Computed values

| compound | space group | case | measured | functional | result |
|---|---|---|---|---|---|
| monoclinic Ge2Bi2Te5 | Cm, monoclinic | +3% biaxial strain in the (010) plane | - | optB88-vdW | energy relative to the unstrained cell 10.21 meV/atom; mean in-plane stress, positive in tension 1.423 GPa |
| cubic perovskite lithium metatantalate | - | - | LiTaO3 (R3c): volume 10.56 Å³/atom (diffraction) | r²SCAN | volume 12.1 Å³/atom |